Simulation summary

* NiCoFe₄ (space group #6): PBEsol density of states N(E) averaged over approximately EF ± 0.2 eV 0.933 states/eV per atom, DOS spin polarization near EF -34.79 %, highest spin moment of any atom 2.505 Bohr magnetons
* spinel ZnIn2O4 (space group Fd-3m): SevenNet-l3i5 (machine-learned potential) volume per atom 13.3 Å3/atom
* Al₆Zr₃Hf₃C₁₀ (space group #156), at 2.5 GPa: r²SCAN density of states N(E) averaged over approximately EF ± 0.4 eV 0.081 states/eV per atom
* MnHf₂Au₂F₁₄ (space group #12): r²SCAN magnetic moment 0.26 μ_B/atom
* ordered W₀.₂₅Mo₀.₇₅N (space group #186), -2% (0001) biaxial strain: r²SCAN strain along the (0001) plane normal 1.247 %
* In₃As₂Sb (space group #1), +0.75% (010) biaxial strain: LDA volume per atom 29.9 Å3/atom
* ordered Zr₀.₅Ti₀.₅N (space group #166), at 5 GPa: WC density of states N(E) averaged over approximately EF ± 0.2 eV 0.391 states/eV per atom
* MgAgCd2 (space group Fm-3m): PBE direction-averaged resistivity scaling figure of merit (ρ0λ) 10.72 10⁻¹⁶ Ω m²
* In₂Sc₃Sr₃C₂ (space group #115): PBEsol volume per atom 23.7 Å3/atom
* Ni₉Fe₂Mn (space group #164): SevenNet-l3i5 (machine-learned potential) elastic stiffness constant C44 69.24 GPa
* β-GeTe, -3% (001) biaxial strain: PBEsol (remark: doubtful) E_strain 26.72 meV/atom
* Ag₃LaBa₂O₇ (space group #47): PBE formation energy -1.52 eV atom⁻¹
* Ca2TiSiO6 (space group Fm-3m), +4.5% biaxial strain in the (001) plane: LDA electron effective mass m* 1.08 m0
* dyscrasite (Ag₃Sb) (space group #25), -1% (100) biaxial strain: r²SCAN volume per atom 19.6 Å3/atom [measured: unstrained Ag3Sb (Pmm2): volume = 18.93 Å³/atom (diffraction)]
* SnHfSrBaO₆ (space group #47), +1.6% [010] uniaxial strain: r²SCAN electron effective mass m* 0.36 m0
* CoFeF₄ (space group #65): SevenNet-0 (machine-learned potential) Hill-averaged shear modulus GH 23.33 GPa, polycrystalline Young's modulus (Hill) 64.73 GPa